Computed values

1. LiCa₂NS (P4/mmm): PET-MAD-S 1.6+D3(BJ) (machine-learned potential) G_Hill 55.20 GPa, modulus of elasticity (Hill average) 131.2 GPa, elastic constant C11 173.1 GPa, elastic constant C12 37.94 GPa, elastic constant C13 19.80 GPa, elastic constant C33 137.1 GPa
2. La₂Zn₂AsSbO₂ (P4mm), +1.6% biaxial strain in the (001) plane: GAM lowest optical phonon frequency at Γ (imaginary shown as negative) 36.83 cm-1
3. MgSiPAs (I2₁2₁2₁): r2SCAN+D3(BJ) E_f -0.47 eV atom⁻¹
4. V3Cu (Cmmm): LDA (remark: without LO-TO splitting) ω_max(Γ) 283 cm-1
5. ScGaZnO₄ (R3m), +0.75% biaxial strain in the (0001) plane: HISS computed minimum vertical band gap 5.160 eV
6. SrLuAgS₃ (Cmcm): r2SCAN E_f -1.83 eV atom⁻¹
7. Ba2AgCuAl6 (R-3m): PET-OMat-S (machine-learned potential) E_f -0.14 eV atom⁻¹
8. TiMo3 (Fm-3m): PBEsol DOS near EF (about ±0.2 eV) 0.778 states/eV per atom, average vF 5.736 10⁵ m/s, G_Hill 81.21 GPa, modulus of elasticity (Hill average) 218.7 GPa, elastic constant C11 394.6 GPa, elastic constant C12 159.8 GPa
9. Mo2CSi (P63/mmc), on the lattice of Ti2CSi: r2SCAN DOS near EF (about ±0.2 eV) 0.608 states/eV per atom
10. YTlSSe (P-6m2): WC E_f -1.45 eV atom⁻¹
11. RbCuSe (P-6m2): HSE06 calculated density 4.747 g/cc, ⟨dNN⟩ 2.808 angstrom, lattice parameter a 4.219 angstrom, cell length c 5.173 angstrom, average distance from the Rb site to its 12 nearest neighbors 3.553 angstrom
12. Ca2AlTaO6 (Fm-3m): HSE06 calculated density 5.653 g/cc, ⟨dNN⟩ 2.052 angstrom, lattice parameter a 7.671 angstrom, average distance from the Ca site to its 12 nearest neighbors 2.712 angstrom
13. PdCu₂ (P-3m1): HSE06 computed bandgap 0.00 eV
14. La₂BiO₂ (I4/mmm): r2SCAN DOS near EF (about ±0.2 eV) 0.153 states/eV per atom
15. LiAg₂SbS₄ (I-4): SOGGA11 bulk modulus B 27 GPa
16. LuPO₄ (P4/nbm): mBEEF computed bandgap 5.22 eV; vs measured: LuPO4 (I41/amd): optical gap 8.6 eV (host exciton creation energy)
17. BiInO₂S (P4mm), on the lattice of BiGaO2S: PBEsol static dielectric constant κ 22.5
18. NiAuAg₂ (R3m): PBEsol calculated density 12.84 g/cc, ⟨dNN⟩ 2.680 angstrom, lattice parameter a 2.801 angstrom, cell length c 26.91 angstrom, average distance from the Ni site to its 12 nearest neighbors 2.721 angstrom
19. VPt (P4/mmm), +1% biaxial strain in the (001) plane: HSE06 V/N 14.0 Å3/atom; vs measured: unstrained VPt (P4/mmm): volume 14.08 Å³/atom (diffraction)
20. CaAl₂Te₄ (P4/nbm), +0.5% biaxial strain in the (001) plane: PBEsol computed minimum vertical band gap 1.193 eV
21. YPtAu₂ (P4/mmm): r2SCAN V/N 19.0 Å3/atom
22. LiNbO3-type ZnGeO₃ (R3c): RPA@r2SCAN E_f -1.77 eV atom⁻¹
23. InPO₄ (F-43m): HSE06 calculated density 2.610 g/cc, ⟨dNN⟩ 1.599 angstrom, lattice parameter a 8.112 angstrom, average distance from the P site to its 4 nearest neighbors 1.521 angstrom; vs measured: InPO4 (Cmcm): density 4.9 g/cm³
24. Ti₂MoRu (Fm-3m): PET-OMat-S (machine-learned potential) lowest optical phonon frequency at Γ (imaginary shown as negative) 165.6 cm-1
25. ilmenite-type ZnSnO3 (R-3), -1.5% biaxial strain in the (0001) plane: DD-r2SCANH computed bandgap 4.57 eV; vs measured: unstrained ZnSnO3 (R-3): band gap 3.7 eV (powder, optical absorption)
26. ScGaN₂ (P2/m): OFR2 computed bandgap 1.40 eV
27. GdLaO₂ (C2/m): PBEsol+SOC net spin moment 1.68 μB per atom
28. cubic BAs (F-43m), +3% uniaxial strain along [001]: r2SCAN (remark: without LO-TO splitting) ω_max(Γ) 684 cm-1; vs measured: unstrained BAs (zinc blende, F-43m): highest zone-centre phonon 698 cm⁻¹ (single crystal, 294 K, Raman spectroscopy)
29. WCoP (P-62m): HSE06 DOS near EF (about ±0.2 eV) 0.293 states/eV per atom
30. MgHgTe₂ (Pmn2₁): LDA transverse acoustic velocity vT in polycrystalline form 1.387 km s⁻¹, Debye temperature from elastic constants 144.9 K
31. Ni5Sb (Cmmm): r2SCAN+rVV10 V/N 11.7 Å3/atom
32. Ga₆Se₅S (P3m1), +0.8% uniaxial strain along [1-100]: r2SCAN+D3(BJ) V/N 24.1 Å3/atom